Computed values

zirconium dioxide (ZrO2) (space group Pbca) / GGA-PBEsol / Debye temperature from elastic wave velocities 508.6 K
GeBi4Te7 (space group P-3m1) / HSE06@PBE / calculated minimum direct band gap 0.649 eV; vs observed: band gap 0.21 eV (electrical resistivity)
SnGeO4 (space group Cmmm), shear strain of +5.4% between the [001] and [010] directions / GGA-PBEsol / average nearest-neighbor distance 1.916 angstrom / shortest O–neighbor distance in the first coordination shell 1.883 angstrom / distance from oxygen to the furthest atom in its first coordination sphere 2.080 angstrom
Sn2GeSiO8 (space group I-4) / GGA-PBE (remark: doubtful) / orientationally averaged effective hole mass (harmonic average) 8.751 m_e
Ge2C3 (space group R-3m) / GGA-PBEsol / electronic DOS in a window of about ±0.2 eV centered on the Fermi energy 0.192 states/eV per atom
GaAgCs2Cl6 (space group P-3m1) / SCAN (remark: doubtful) / orientationally averaged effective hole mass (harmonic average) 5.126 m_e
WTiO5 (space group I4mm) / PET-MAD-S 1.6+D3(BJ) (machine-learned potential) / atomic volume 17.1 Å3/atom
In3Co (space group P4_2/mnm), (001) biaxial strain, ε = +1.5% / SCAN / electronic DOS in a window of about ±0.4 eV centered on the Fermi energy 0.404 states/eV per atom
AuCu3-type Ga3Lu / LDA / electronic DOS in a window of about ±0.2 eV centered on the Fermi energy 0.401 states/eV per atom
sillimanite (Al2SiO5), (100) biaxial strain, ε = -0.8% / HSE06@PBE / calculated minimum direct band gap 7.317 eV; vs observed: unstrained Al2SiO5 (Pnma): band gap 9.1 eV (single crystal, XPS valence edge plus core-level electron energy loss onset)
B19 IrW (space group Pmma), shear strain of +1.12% between the [001] and [010] directions / LAK / electronic DOS in a window of about ±0.2 eV centered on the Fermi energy 0.576 states/eV per atom / avg. Fermi velocity v_F 5.951 10⁵ m/s
CuPt-ordered AlGaAs2, under uniaxial strain of -3% in the [0001] direction / GGA-PBE / strain energy 8.240 meV/atom / applied uniaxial stress (σ > 0 for tension) -3.674 GPa